First-principles data

indium gallium aluminum oxide InGa₂AlO₆ [Cm] by SevenNet-0 (machine-learned potential) => ΔHf -2.07 eV per atom
AuSn intermetallic [Pnma] by PBEsol => ΔHf -0.20 eV per atom [expt.: AuSn (P63/mmc): formation enthalpy = -30.5 kJ/mol (at 273 K, by metal solution calorimetry)]
Cd2PbSnS4 [Cmmm] by r2SCAN+SOC (remark: doubtful: it includes the strain energy of another functional's geometry) => ΔHf -0.56 eV per atom
Rb2Zr2O5 [P4/mmm] by optB88-vdW => ΔHf -3.05 eV per atom
indium aluminum oxide InAlO₃ [Cm] by rSCAN (remark: doubtful: it includes the strain energy of another functional's geometry) => ΔHf -2.48 eV per atom
1T-NiTe2 [P-3m1] by rev-vdW-DF2 => ΔHf -0.24 eV per atom [expt.: formation enthalpy = -21 kcal/mol (298 K)]
lead zinc telluride PbZnTe₂ [P6̄m2] by PET-MAD-S 1.6+D3(BJ) (machine-learned potential) => ΔHf -0.26 eV per atom
titanium orthosilicate (TiSiO₄) [P6₃mc] by r2SCAN+rVV10 => ΔHf -3.09 eV per atom
hafnium zirconium chromium nitride HfZrCrN₃ [Imm2] by PBE (remark: doubtful: it includes the strain energy of another functional's geometry) => ΔHf -1.35 eV per atom
Ti3VSi4 [Pm] by r2SCAN => ΔHf -0.69 eV per atom
bismuth monoiodide (BiI) [F4̄3m] by PET-OMat-S (machine-learned potential) (remark: doubtful: it includes the strain energy of another functional's geometry) => ΔHf 0.50 eV per atom [expt.: BiI (C2/m): formation enthalpy = -13.33 kcal/mol (298 K)]
KNaBeF4 [P63] by MS2 (remark: doubtful: it includes the strain energy of another functional's geometry) => ΔHf -3.01 eV per atom
ordered AlSb₀.₅As₀.₅ [P3m1] by PET-OMat-S (machine-learned potential) => ΔHf -0.27 eV per atom
yttrium scandium aluminum nitride YSc₂AlN₄ [Cccm] by r2SCAN (remark: doubtful: it includes the strain energy of another functional's geometry) => ΔHf -1.77 eV per atom
WV3O8 [Pmmm] by PBEsol (remark: doubtful: it includes the strain energy of another functional's geometry) => ΔHf -2.27 eV per atom
niobium tungsten selenide NbWSe₄, isolated sheet by PBE => ΔHf -0.69 eV per atom
indium silver oxide InAgO [P4̄2m] by PBE => ΔHf -0.24 eV per atom
SrCeO3 [P3m1] by PBEsol => ΔHf -3.20 eV per atom [expt.: SrCeO3 (Pnma): formation enthalpy = -1687 kJ/mol (298.15 K, solution calorimetry in HCl + KI)]
WC-type zirconium monotelluride by MACE-MPA-0 (machine-learned potential) => ΔHf -0.88 eV per atom
2H-chromium diselenide by r2SCAN+rVV10 => ΔHf -0.43 eV per atom
barium scandium silicide BaSc₂Si₂ [P4mm] by PET-OMAD-S+D3(BJ) (machine-learned potential) => ΔHf -0.28 eV per atom
HfGeO4 [I-4m2] by PBEsol => ΔHf -2.59 eV per atom
Cu₂GaBSe₄ [I4̄] by vdW-DF-cx (remark: doubtful: it includes the strain energy of another functional's geometry) => ΔHf -0.27 eV per atom
calcium zinc germanide Ca₂ZnGe [Fmmm] by vdW-DF-cx (remark: doubtful: it includes the strain energy of another functional's geometry) => ΔHf -0.48 eV per atom